Calculated properties

## rhombohedral CdNi<sub>3</sub>O<sub>6</sub> in R3, rhombohedral
r2SCAN+U results
theoretical density: 6.42 g/cm^3

## monoclinic BaSb in C2/m, monoclinic
the RPA on formation and cohesion (on PBEsol's orbitals) results
ΔE<sub>f</sub>^RPA: -1.11 eV/atom
RPA cohesive energy: 3.34 eV/atom

## monoclinic CsSeO<sub>3</sub> in P2<sub>1</sub>/m, monoclinic
DFT (r2SCAN) results
average volume per atom: 24 Å³/atom

## CsSrBr3 in Cmcm
DFT (PBE) results
magnetic moment per atom: 0.0 μB per atom

## tetragonal TaMnCo<sub>2</sub> in P4/mmm, tetragonal
DFT (r2SCAN) results
formation enthalpy: -0.2 eV/atom

## tetragonal CeNi<sub>2</sub>Sb<sub>2</sub> in P4/nmm, tetragonal
DFT (PBE) results
formation enthalpy: -0.6 eV/atom

## tetragonal Ba<sub>3</sub>MoO<sub>6</sub> in I4/m, tetragonal
DFT (r2SCAN) results
magnetic moment per atom: 0.0 μB per atom

## BaAuP in P63/mmc
DFT (r2SCAN) results
average volume per atom: 26 Å³/atom

## monoclinic Cs<sub>3</sub>NiO<sub>2</sub>(O<sub>2</sub>)<sub>2</sub> in C2/c, monoclinic
r2SCAN+U results
theoretical density: 3.86 g/cm^3
E<sub>hull</sub> (compound itself excluded from the hull): 31 meV/atom

## tetragonal Mo2B in I4/mcm
DFT (r2SCAN) results
theoretical density: 9.24 g/cm^3
E<sub>hull</sub> (compound itself excluded from the hull): 24 meV/atom
E<sub>coh</sub>: 6.14 eV/atom
electronic density of states at the Fermi level N(E<sub>F</sub>): 0.66 per eV per atom
measured: density 9.31 g/cm³ (tetragonal, theoretical density)

## tetragonal TlPbLaSe<sub>6</sub> in I422, tetragonal
DFT (r2SCAN) results
theoretical density: 6.63 g/cm^3
E<sub>hull</sub> (compound itself excluded from the hull): 32 meV/atom
E<sub>coh</sub>: 3.54 eV/atom

## rhombohedral Mn<sub>2</sub>Fe<sub>3</sub>VO<sub>8</sub> in R-3m, rhombohedral
r2SCAN+U results
average volume per atom: 11 Å³/atom

## monoclinic Al<sub>2</sub>SbAsTe<sub>6</sub> in Pm, monoclinic
r2SCAN+D3 results
formation enthalpy: -0.2 eV/atom

## monoclinic BaB<sub>2</sub>O<sub>4</sub> in P2<sub>1</sub>/c, monoclinic
the Bethe-Salpeter equation (on r2SCAN's bands) results
BSE binding energy of the lowest singlet exciton: 1.484 eV
splitting between the lowest singlet and the first non-dark singlet: 328 meV
singlet–triplet energy gap ΔE<sub>ST</sub>: 159.7 meV

## monoclinic Lu<sub>2</sub>AuO<sub>2</sub>Br<sub>3</sub> in P2<sub>1</sub>/m, monoclinic
DFT (r2SCAN) results
magnetic moment per atom: 0.0 μB per atom

## tetragonal Mn<sub>3</sub>As<sub>2</sub> in P4/nmm, tetragonal
DFT (r2SCAN) results
magnetic moment per atom: 0.0 μB per atom
measured: Mn3As2 (C2/m): net moment 0.198 μB/atom (in a field of 10 kOe, at a low temperature, by magnetometry, on a powder)

## cubic Li<sub>2</sub>BeF<sub>4</sub> in Fd-3m, cubic
DFT (PBE) results
theoretical density: 2.70 g/cm^3
E<sub>hull</sub> (compound itself excluded from the hull): 53 meV/atom
E<sub>coh</sub>: 4.72 eV/atom

## tetragonal LaNi<sub>2</sub>Ge<sub>2</sub> in I4/mmm, tetragonal
DFT (r2SCAN) results
magnetic moment per atom: 0.0 μB per atom

## monoclinic Th<sub>2</sub>C<sub>2</sub>Br in C2/m, monoclinic, no spin
r2SCAN+rVV10 results
theoretical density: 9.16 g/cm^3
E<sub>coh</sub>: 6.83 eV/atom
electronic density of states at the Fermi level N(E<sub>F</sub>): 0.172 per eV per atom

## rhombohedral NiTcO<sub>3</sub> in R32, rhombohedral
r2SCAN+U fit to orders, Monte Carlo results
antiferromagnetic ordering temperature T_N by total-energy mapping: 524 K

## rhombohedral Pb<sub>2</sub>InSbO<sub>6</sub> in R3, rhombohedral
hybrid DFT (HSE06) results
calculated VBM–CBM gap: 3.0 eV

## orthorhombic Cs<sub>2</sub>LiFeF<sub>6</sub> in Pnnm, orthorhombic
r2SCAN+U results
remark: the magnetic order is undecided
magnetic moment per atom: 0.0 μB per atom

## orthorhombic NbNiB<sub>2</sub> in Pnma, orthorhombic
DFT (PBE) results
average volume per atom: 10 Å³/atom

## monoclinic Li<sub>2</sub>MnCl<sub>4</sub> in C2/m, monoclinic
r2SCAN+rVV10 results
theoretical density: 2.59 g/cm^3
E<sub>coh</sub>: 3.61 eV/atom